Simulation summary

Q: What does PET-OMat-S+D3(BJ) (machine-learned potential) give for NaBaCdSb (space group F-43m)?
A: The volume is 31.8 Å³ per atom.

Q: What does DFT (PBEsol) give for Al3La2Zn5 (space group No. 115) (remark: doubtful)?
A: The density of states within about 0.2 eV of the Fermi level is 0.390 states/eV per atom.

Q: What does BEEF-vdW give for NbNiRu2 (space group No. 123)?
A: The volume is 14.1 Å³ per atom.

Task: estimate the vdW-DF-cx result for skippenite (Bi2Se2Te) (space group R-3m).
Answer: hole mass (harmonic mean over directions) 0.429 m_e

Q: What does hybrid DFT (HSE06) give for SrCuSeF (space group P4/nmm)?
A: The calculated smallest direct gap is 2.662 eV and the hole mass (harmonic mean over directions) is 0.677 m_e.
In experiments on SrCuSeF (P4/nmm), the band gap is 2.8 eV (film, UV-vis-NIR optical transmission).

Q: What does MACE-MPA-0 (machine-learned potential) give for Al2Au3PdZr2 (space group No. 156)?
A: The volume is 18.3 Å³ per atom.

Q: What does HSE06+D3 give for SeO2 (space group P42/mbc)?
A: The volume is 14.9 Å³ per atom.
In the lab, it shows a volume of 14.65 Å³/atom (173 K, diffraction).

Q: What does DFT (PBEsol) give for NpPt (space group No. 63) (+3% biaxial strain parallel to (001))?
A: The lattice constant a is 4.028 Å, the lattice constant b is 10.60 Å, the lattice constant c is 4.047 Å, the density is 16.61 g/cm³, the mean distance to the nearest neighbour is 2.846 Å and the shortest distance from Pt to its first shell of neighbours is 2.846 Å.